First-principles data

crystal  symmetry  method  result  expt.
Li2Cd2BrCl5  P1  r2SCAN+rVV10  mean electron mass 0.43 electron masses  -
YAlO3  Pnma  r2SCAN  calculated smallest direct gap 6.268 eV  -
gamma′-TaCo$_{3}$  -  LAK  volume 12.2 Å³ per atom  volume 12.36 Å³/atom (diffraction)
SrAg$_{2}$S$_{2}$  I4/mmm  WC  energy of formation -0.84 eV per atom  -